First-principles data

2H-CuYO<sub>2</sub> in No. 194, +3.6% shear strain between [11-20] and [1-100] by PBEsol → calculated E<sub>g</sub> (direct) 2.717 eV
triclinic CdAuCuGeS<sub>3</sub>Te in No. 1, at 2 GPa by HSEsol → calculated E<sub>g</sub> (direct) 0.893 eV
delta-AlLiO<sub>2</sub> by r2SCAN → calculated E<sub>g</sub> (direct) 7.465 eV
rhombohedral Bi<sub>2</sub>PbS<sub>4</sub> in No. 166 by r2SCAN+rVV10+SOC → calculated E<sub>g</sub> (direct) 0.404 eV
orthorhombic SiS<sub>2</sub> in No. 72 by DD-RSH-CAM → calculated E<sub>g</sub> (direct) 5.537 eV
monoclinic TiHf<sub>2</sub>S<sub>5</sub>Se in No. 8 by HSE06 → calculated E<sub>g</sub> (direct) 1.240 eV
monoclinic ZrO2 in P21/c, -3.6% uniaxial strain along [010], other dimensions held by HSE06 → calculated E<sub>g</sub> (direct) 5.740 eV; vs experiment: unstrained ZrO2 (monoclinic, P21/c): smallest direct gap 5.3 eV (electron energy loss spectroscopy)
tetragonal Sr<sub>2</sub>CsF<sub>5</sub> in No. 139 by HISS → calculated E<sub>g</sub> (direct) 8.978 eV
rhombohedral PbCdS<sub>2</sub> in No. 160 by AM05+U → calculated E<sub>g</sub> (direct) 1.472 eV
monoclinic Cu<sub>2</sub>S in No. 12 by TASK → calculated E<sub>g</sub> (direct) 0.269 eV; vs experiment: Cu2S (γ (chalcocite), P21/c): smallest direct gap 1.7 eV (film, 300 K, transmission and reflection)
rhombohedral ordered Cd<sub>0.5</sub>Zn<sub>0.5</sub>S in No. 160, +3% shear strain between [0001] and [11-20] by PBEsol → calculated E<sub>g</sub> (direct) 1.226 eV
Ba3SrAg4Se6 in Cm by B3PW91 → calculated E<sub>g</sub> (direct) 2.326 eV
trigonal Zr<sub>4</sub>TiS<sub>3</sub>Se<sub>7</sub> in No. 156 by r2SCAN+rVV10 → calculated E<sub>g</sub> (direct) 0.419 eV
rhombohedral Zn<sub>3</sub>Ca<sub>2</sub>STe<sub>4</sub> in No. 160 by PBEsol+D3 → calculated E<sub>g</sub> (direct) 1.375 eV
triclinic AuLu<sub>3</sub>O<sub>6</sub> in No. 2, on the lattice of Lu3CuO6 by HSE12 → calculated E<sub>g</sub> (direct) 4.520 eV
trigonal In<sub>2</sub>ScN<sub>3</sub> in No. 156, +2% biaxial strain in the (0001) plane by AM05 → calculated E<sub>g</sub> (direct) 0.687 eV